Calculated properties

Ca$_{2}$CuN$_{2}$ (I4/mmm), neutral N-on-Cu antisite defect, 25-site supercell; HSE (remark: doubtful: the average over energy may be far from the value at the Fermi level itself, and can even change the other way); density of electronic states g(E) within roughly 0.4 eV on either side of the Fermi level 0.295 states/eV per atom
(110)-oriented Hf$_{5}$Co$_{4}$Zn surface (P4/mmm), t$_{film}$ = 6.7 Å; GGA-PBEsol; E$_{vac}$ − E$_{F}$ 4.12 eV
Y3Sc2InN6 (C2/m), Hf substituting for Y (site 1 of 2), 1 in 9; r²SCAN; a-axis lattice constant 10.52 angstrom; b-axis lattice constant 4.734 angstrom; c 6.644 angstrom; mean dopant–neighbour distance over the 6 closest atoms 2.244 angstrom; ΔV$_{atom}$/V$_{atom}$ -1.578 %
HfTaS2Se2 (C2/m), sheet, 1 layer; rVV10; cleavage energy E$_{cl}$ 0.43 J/m²
MnS$_{2}$ (R$\bar{3}$m), isolated sheet, 2-layer slab; r²SCAN+rVV10; net magnetization 1.00 μB/atom
SrPbHf$_{2}$O$_{6}$ (Amm2), In incorporated on the Pb sublattice, substituted fraction x = 1/4; HLE16; total spin magnetic moment of the cell 1 μ_B; largest on-site spin moment 0.481 μ_B
LaScGa$_{6}$ (P4/mmm), Ge incorporated on the Ga sublattice (next to 8 Ga, 2 La and 2 Sc), substituted fraction x = 1/24; GGA-PBEsol; density of electronic states g(E) within roughly 0.4 eV on either side of the Fermi level 0.432 states/eV per atom
ZrRh$_{3}$Zn$_{2}$ (P$\bar{3}$m1), neutral vacancy on the Zn sublattice (site 1 of 3), 36-site supercell; r²SCAN; density of electronic states g(E) within roughly 0.4 eV on either side of the Fermi level 0.393 states/eV per atom
RhNi$_{3}$Se$_{8}$ (P$\bar{3}$m1); rVV10; K$_{0}$ 59 GPa
cubic perovskite SrFeO$_{3}$, Nb incorporated on the Sr sublattice, substituted fraction x = 1/8; r²SCAN (remark: doubtful); spin polarization around the Fermi energy 6.90 %
(001)-oriented Ca$_{2}$LaSbO$_{6}$ surface (P2$_{1}$/c), t$_{film}$ = 4.1 Å; HSE; electron affinity (EA) 1.69 eV
NdScGe (I4/mmm); GGA-PBEsol; a-axis lattice constant 4.245 angstrom; c 15.83 angstrom; crystallographic density D$_{x}$ 6.097 g/cc; average nearest-neighbor distance 2.957 angstrom; minimum distance between any two atoms 2.867 angstrom [expt.: a = 4.312, c = 15.813 Å (single crystal, single-crystal X-ray diffraction)]
Ti$_{2}$TaC$_{2}$N (P$\bar{3}$m1), neutral N-on-C antisite defect, 24-atom simulation cell, with respect to the elemental phases; GGA-PBEsol; ΔE$_{f}$ -1.52 eV
Al$_{3}$B$_{4}$N$_{7}$ (R3m), C incorporated on the N sublattice (site 2 of 7), 4.76% C doping; r²SCAN; total spin magnetic moment of the cell 1 μ_B; largest on-site spin moment 0.337 μ_B
In3GaSe2S2 (P3m1), Al substituting for In (site 4 of 6), 1 in 18; MACE-MPA-0+D3(BJ) (machine-learned potential); energy of substitution -0.51 eV
Hf$_{6}$FeGe$_{2}$ (P31m), neutral Fe-on-Ge antisite defect, 27-site supercell; r²SCAN; mean outward displacement of first-shell atoms from the defect site -0.034 angstrom; greatest distance moved by any host atom 0.141 angstrom
Ga2AlN3 (C2221), (110) surface, 8.5 Å film; r²SCAN; calculated electronic band gap 0.22 eV [expt.: Ga2AlN3 (alloy, P63mc): band gap = 4.09 eV (film, photoluminescence peak)]
Pt$_{7}$Cu (Fm$\bar{3}$m), Ni incorporated on the Cu sublattice, substituted fraction x = 1/4; DFT-LDA; density of electronic states g(E) within roughly 0.4 eV on either side of the Fermi level 1.295 states/eV per atom; spin polarization around the Fermi energy -7.51 %; largest on-site spin moment 0.817 μ_B
Sr$_{2}$Au$_{4}$Ge$_{3}$As (C222); r²SCAN+rVV10+SOC; density of electronic states g(E) within roughly 0.4 eV on either side of the Fermi level 0.359 states/eV per atom
In$_{9}$SnBi$_{2}$ (P4/mmm), neutral In-on-Bi antisite defect, 24-atom simulation cell, with respect to the elemental phases; HSE (remark: doubtful: it includes the strain energy of another functional's geometry); ΔE$_{f}$ -0.14 eV
H$_{3}$OBr (R3m), isolated sheet, layer number N = 1; HSE06+D3; electron effective mass 0.55 mₑ
Sb$_{2}$Te$_{3}$, isolated sheet; HSE; VBM depth below vacuum 5.22 eV
skutterudite IrAs$_{3}$, Sb incorporated on the As sublattice, substituted fraction x = 1/24; GGA-PBEsol; energy of substitution 0.44 eV
ZrReSe$_{4}$ (C2/m); MACE-MPA-0 (machine-learned potential) (remark: doubtful: it includes the strain energy of another functional's geometry); E$_{f}$ -0.73 eV/atom
Fe$_{2}$Co$_{3}$Pt (P4/mmm), neutral vacancy on the Co sublattice (14-fold site), 24-site supercell; r²SCAN; mean outward displacement of first-shell atoms from the defect site -0.032 angstrom; greatest distance moved by any host atom 0.060 angstrom
Pb$_{4}$SnSe$_{2}$Te$_{3}$ (I4mm); MACE-MPA-0 (machine-learned potential) (remark: without LO-TO splitting); highest-frequency Γ mode without LO–TO splitting 148 cm⁻¹
CoPt$_{2}$Cu (R$\bar{3}$m); DFT-LDA; net magnetization 0.56 μB/atom
NpGe$_{3}$ (P4/mmm), neutral vacancy on the Np sublattice, Ge-rich limit, 32-atom supercell; r²SCAN (remark: doubtful: it includes the strain energy of another functional's geometry); ΔE$_{f}$ 1.49 eV
Hf2SnSe6, V substituting for Sn in a sheet, 1 in 4; HSE; VBM depth below vacuum 6.26 eV
(110)-oriented ordered Hf$_{0.25}$Zr$_{0.75}$N surface (P4/mmm), t$_{film}$ = 6.8 Å; r²SCAN+SOC; E$_{vac}$ − E$_{F}$ 2.12 eV
Ta2NiS4 (P-3m1), sheet, 1 layer; HSE06+D3(BJ); net magnetization 0.25 μB/atom
VSnS$_{2}$Se$_{2}$ (P2/m); OFR2; density of electronic states g(E) within roughly 0.2 eV on either side of the Fermi level 0.585 states/eV per atom; spin polarization around the Fermi energy 60.02 %; largest on-site spin moment 1.052 μ_B